Calculated properties

[WC] Ag1 Bi1 Cs1 I6 K1 (#216) (remark: doubtful: it includes the strain energy of another functional's geometry): formation energy = -0.97 eV/atom
[SevenNet-0 (machine-learned potential)] Cl3 Cs2 Hg1 I3 Pd1 (#42): formation energy = -1.08 eV/atom
[PBEsol] Cl6 K2 W1 (#225) (remark: doubtful: it includes the strain energy of another functional's geometry): formation energy = -1.37 eV/atom; vs measured: formation enthalpy = -1380 kJ/mol (single crystal, 298 K)
[PBEsol] Cd2 Hf1 O6 Sn1 (#146): formation energy = -2.04 eV/atom
[LDA] Mo1 Se1 Te3 W1 (#6) (remark: doubtful: it includes the strain energy of another functional's geometry): formation energy = -0.30 eV/atom
[PBE+D3] InAlO3 (R3c) (remark: doubtful: it includes the strain energy of another functional's geometry): formation energy = -2.32 eV/atom
[PET-OMat-S+D3(BJ) (machine-learned potential)] ordered In₀.₂Ga₀.₈As (#82): formation energy = -0.26 eV/atom
[rVV10] Ge1 O4 Sn2 Zn1 (#6): formation energy = -1.29 eV/atom
[SevenNet-0 (machine-learned potential)] Cd2 Mg1 O6 Zn3 (#5): formation energy = -1.50 eV/atom
[optB88-vdW] CdSiSeTe2 (R3m), sheet, 1 layer: formation energy = -0.04 eV/atom
[PBEsol] Al1 Ga2 In1 O6 (#8) (remark: doubtful: it includes the strain energy of another functional's geometry): formation energy = -2.07 eV/atom
[PET-MAD-S 1.6 (machine-learned potential)] C1 Ge2 Si3 (#156): formation energy = 0.31 eV/atom
[PET-OMat-S (machine-learned potential)] Co5 Os1 (#155): formation energy = 0.08 eV/atom
[PBEsol] MgCd2PAs (P3m1): formation energy = -0.22 eV/atom
[MACE-MPA-0 (machine-learned potential)] CaMg9FeCo (P-6m2): formation energy = 0.11 eV/atom
[r2SCAN+D4] In2Al3Sb5 (R3m) (remark: doubtful: it includes the strain energy of another functional's geometry): formation energy = -0.22 eV/atom
[PBE] Ag2 Ge1 S3 (#36): formation energy = -0.23 eV/atom; vs measured: formation enthalpy = -198 kJ/mol, or -0.342 eV/atom (298 K, EMF)
[PBEsol] Al1 Ga1 La2 O6 (#87): formation energy = -3.09 eV/atom
[WC] Co1 Ni4 (#12) (remark: doubtful: it includes the strain energy of another functional's geometry): formation energy = -0.01 eV/atom
[PBE] Co1 Mo2 Pt1 Si8 (#10): formation energy = -0.19 eV/atom
[PBEsol] PtNiGeSi (Pmc21) (remark: doubtful: it includes the strain energy of another functional's geometry): formation energy = -0.51 eV/atom
[PBEsol] ordered Hf₀.₂₅Ti₀.₇₅O₂ (#12): formation energy = -3.24 eV/atom
[PET-MAD-S 1.6 (machine-learned potential)] In4As3Sb (P-43m): formation energy = -0.32 eV/atom
[PBEsol] orthorhombic LaScO₃: formation energy = -3.61 eV/atom
[PBE] PtAl (P4/mmm): formation energy = -0.92 eV/atom; vs measured: PtAl (P213): formation enthalpy = -1.036 eV/atom (quoted from the de Boer and Pretorius compilations)
[PBE] ordered PdGe₀.₅Si₀.₅ (#31) (remark: doubtful: it includes the strain energy of another functional's geometry): formation energy = -0.44 eV/atom
[PBE] N2 Nb1 V1 (#156): formation energy = -0.81 eV/atom
[r2SCAN] Pt2Ni2Ga3Al3 (Pm) (remark: doubtful: it includes the strain energy of another functional's geometry): formation energy = -0.68 eV/atom
[PET-OMAD-S (machine-learned potential)] Os1 S1 Sb1 (#14): formation energy = -0.32 eV/atom
[PET-OMat-S (machine-learned potential)] PtNi7 (C2/m): formation energy = -0.03 eV/atom
[r2SCAN] Li3Al2 (R-3m) (remark: doubtful: it includes the strain energy of another functional's geometry): formation energy = -0.19 eV/atom
[rev-vdW-DF2] C2 Hf1 In1 (#10) (remark: doubtful: it includes the strain energy of another functional's geometry): formation energy = 0.34 eV/atom